Simulation summary

With HSE06, we obtain for Rb3PaNp3S8 (R-3m) a computed energy band gap of 1.41 eV. With HSE06, we obtain for ScOCl (Pmmn) a computed energy band gap of 6.00 eV. Calculations on PuCl₆ (R-3) with HSE06 yield a computed energy band gap of 1.69 eV. With HSE06, we obtain for K₂ZnNiF₆ (Fm-3m) a computed energy band gap of 6.07 eV. Calculations on NiAu₄Sn₁₀ (R-3m) with r²SCAN yield a computed energy band gap of 0.00 eV. With HSE06, we obtain for PrMnO₃ (Pnma) (remark: 4f levels left out) a computed energy band gap of 1.31 eV. In the lab, PrMnO3 (Pnma) shows a band gap of 1.0 eV (perovskite, 30 K, pump-probe reflectance action spectrum). Calculations on C8H10ClNO3 (P-1) with HSE06 yield a computed energy band gap of 3.74 eV. With HSE06, we obtain for K₂GeP₂ (Ibam) a computed energy band gap of 1.91 eV.